First-principles data

| Crystal | Symmetry | Case | Method | Remark | Formation energy [eV per atom] | measured |
|---|---|---|---|---|---|---|
| TlCu2Lu | Fm-3m, No. 225 | - | DFT (PBEsol) | - | -0.20 | - |
| Nb2ZrPb3O9 | Pm, No. 6 | - | DFT (PBEsol) | - | -2.25 | - |
| HfZrTaO6 | P-3m1 | P-3m1 order with 33% unlike pairs | DFT (PBE) | - | -3.04 | - |
| Cd3PBi | Pmm2, No. 25 | - | DFT (PBE) | doubtful: it includes the strain energy of another functional's geometry | 0.10 | - |
| CuSnO2 | P4mm | - | PBE+D3(BJ) | - | -0.79 | - |
| Al3Pt | P4/mmm, No. 123 | - | PET-OMat-S (machine-learned potential) | - | -0.46 | - |
| MoGeC2 | P3m1, No. 156 | - | DFT (PBE) | doubtful: it includes the strain energy of another functional's geometry | 0.55 | - |
| Ni6BSi2 | P-62m, No. 189 | - | DFT (PBE) | - | -0.48 | - |
| NiPtCoW | Pmmm, No. 47 | - | rev-vdW-DF2 | doubtful: it includes the strain energy of another functional's geometry | -0.05 | - |
| ordered Hf0.25Zr0.75Se2 | P-4m2, No. 115 | - | SevenNet-l3i5+D3(BJ) (machine-learned potential) | - | -1.11 | - |
| Pb2HgZnS4 | Cm | - | MACE-MPA-0 (machine-learned potential) | - | -0.42 | - |
| Heusler SnMnNi2 | - | - | DFT (PBE) | - | -0.18 | formation enthalpy -119 kJ/mol (give or take 0.03, by high-temperature direct reaction calorimetry) |